1T-PtSe2 in P-3m1 (+0.5% uniaxial strain along [11-20]) was studied in HSE06+D3(BJ) (remark: doubtful: it relaxed to a cell whose proportions differ from the given one's by over 8%), where its computed bandgap energy equals 0.00 eV. Measurements on PtSe2 (1T, P-3m1) find a band gap of 0.62 eV (film, bilayer, scanning tunneling spectroscopy).
Within GFN1-xTB (tight binding), GeSi2 in Imma, no. 74 (uniaxially strained by -0.5% along [010]) is found to have a computed smallest valence-to-conduction band gap at the same k-point of 0.651 eV.
B2 VRu (uniaxially strained by +1.5% along [111]) was studied in HSE06, where its computed bandgap energy equals 0.00 eV. When unstrained VRu (CsCl type, Pm-3m) is measured, the band gap is 0 eV (a metal, no gap).
wurtzite BeSe in P63mc was studied in HSE06+BSE, where its refractive index at 589 nm including excitonic effects equals 2.585.
Within r2SCAN, NaAlSnO4 in I-4 is found to have an electron effective mass of 0.46 m_e.
Within r²SCAN50, CdHfO3 (cadmium hafnium oxide) in R-3, no. 148 (+2.4% (10-10) biaxial strain) is found to have a computed smallest valence-to-conduction band gap at the same k-point of 7.839 eV.
MgCdZn2S4 in Cm was studied in optB88-vdW, where its reciprocal of the direction-averaged inverse hole effective mass equals 0.439 m_e.
Within LDA, the V-Ir-Zn compound VIr2Zn in P4/mmm, no. 123 (remark: without LO-TO splitting) is found to have a maximum zone-center phonon frequency (no LO-TO splitting) of 306 cm-1.
Within PBEsol, Hf3TiIr4 in Imm2 (-1.5% biaxial strain in the (100) plane) is found to have a minimum optical phonon frequency ω_min at the Γ point (imaginary modes negative) of 65.94 cm-1.
Within PET-MAD-S 1.6 (machine-learned potential), the Pt-Al compound Pt2Al3 in I4/mmm, no. 139 (remark: without LO-TO splitting) is found to have a maximum zone-center phonon frequency (no LO-TO splitting) of 429 cm-1.
Cd3Ga3As3SeS2 in Cm, no. 8 was studied in SevenNet-0 (machine-learned potential) (remark: without LO-TO splitting), where its maximum zone-center phonon frequency (no LO-TO splitting) equals 266 cm-1.
Within PBEsol, the Hf-Rh-Zn compound HfRh2Zn in Fm-3m, no. 225 is found to have a density of states within about 0.2 eV of the Fermi energy of 0.204 states/eV per atom and a mean magnitude of the group velocity on the Fermi surface of 4.713 10⁵ m/s.
Within r2SCAN, Na2CdCl4 in Cmmm is found to have a cell volume per atom of 25.0 Å3/atom.
Within PBEsol, AlB3P2Sb2 in Cmm2, no. 35 (12 GPa) is found to have a cell volume per atom of 15.2 Å3/atom.
FeCo2Ga in Fm-3m was studied in rSCAN, where its density of states within about 0.2 eV of the Fermi energy equals 0.379 states/eV per atom, its mean magnitude of the group velocity on the Fermi surface equals 5.078 10⁵ m/s, its spin polarization around the Fermi energy equals -2.55 % and its largest single-site spin moment (m_max) equals 2.919 μB.
Fe2Co in I4/mmm (at 4 GPa) was studied in HSE06, where its magnetic moment equals 2.60 Bohr magnetons per atom.
Within EV93, B2PAs in I-42d, no. 122 (uniaxially strained by -1.5% along [110]) is found to have an average ε_∞ of 9.386 and a polarization-averaged long-wavelength refractive index of 3.064.
the Y-Cu-Ag-Sn compound Y2CuAgSn in Amm2, no. 38 (6 GPa) was studied in PBEsol, where its cell volume per atom equals 20.3 Å3/atom.
Within PBEsol, the Rh-Cu compound Rh2Cu3 in I4/mmm, no. 139 is found to have a stiffness matrix element C13 of 189.3 GPa, a stiffness matrix element C33 of 221.1 GPa, a stiffness matrix element C44 of 116.4 GPa, a largest single-site spin moment (m_max) of 0.312 μB, a Poisson's ratio ν_H in the Hill approximation of 0.359 and a longitudinal wave speed c_L in a polycrystal of 5.248 km/s.
Within r2SCAN, Sc2AsTe in R3m, no. 160 is found to have an e-ph resistivity at 300 K (I ∥ ab) of 29.95 μΩ-cm, a 300 K lattice-scattering resistivity along c of 176.9 μΩ-cm, a λ of 0.279 and an electronic MFP λ_e (T = 300 K) of 5.251 nm.
Within evGW0@r²SCAN, In2Si4O11 in P-1, no. 2 is found to have a computed bandgap energy of 5.24 eV.
Within HSE06, Ti3InB (titanium indium boride) in Pm-3m, no. 221 is found to have a formation energy of -0.48 eV per atom.
AsTe2 in C2/m was studied in r²SCAN+D3(BJ), where its density of states within about 0.2 eV of the Fermi energy equals 0.359 states/eV per atom.
Within LDA (VWN), rhombohedral Se in R-3, no. 148 (4 GPa) is found to have a computed smallest valence-to-conduction band gap at the same k-point of 1.026 eV. In the lab, Se (P3221) at ambient pressure shows a smallest direct gap of 1.95 eV (at an unstated temperature).
KYSe2 (potassium yttrium selenide) in R3m, no. 160 was studied in SCAN0, where its computed bandgap energy equals 3.93 eV.
Within r2SCAN, MgZnHfTiN4 in P2/m, no. 10 (+2.4% (001) biaxial strain) is found to have a length of lattice vector a of 5.439 Å, a lattice constant b of 3.186 Å, a lattice parameter c of 5.353 Å, a mass density of 7.097 g/cc, a mean distance to the closest neighbouring atom of 2.164 Å and a shortest Hf–X distance (X in the first shell) of 2.186 Å.
CaLaAlGaSi2 in C2/m, no. 12 was studied in r²SCAN+SOC (remark: doubtful: it includes the strain energy of another functional's geometry), where its ΔH_mix relative to CaLaAl2Si2 (P-3m1) and CaLaGa2Si2 (P-3m1) equals 1.279 meV per atom.
Within B1WC, Mg3Zn2Te5 (magnesium zinc telluride) in I-4m2, no. 119 (at the lattice parameters of Cd3Zn2Te5) is found to have a computed bandgap energy of 2.39 eV.
double perovskite Ba2ZnWO6 was studied in HLE16, where its computed bandgap energy equals 3.02 eV.
Within PBEsol, AuBiW2O8 in P-1 is found to have a formation energy of -1.68 eV per atom.
B6Sb5P in P31m, no. 157 was studied in PBEsol, where its reciprocal of the direction-averaged inverse hole effective mass equals 0.314 m_e, its Voigt–Reuss–Hill shear modulus equals 97.22 GPa, its E_Hill equals 227.5 GPa, its highest phonon frequency at q = 0 for the cell used in the calculation equals 694.6 cm-1, its ΔH_mix relative to BP (P63mc) and BSb (P63mc) equals 31.57 meV per atom and its Poisson's ratio ν_H in the Hill approximation equals 0.170.
MgGa2Ge in P4/mmm was studied in HSE06, where its computed bandgap energy equals 0.00 eV.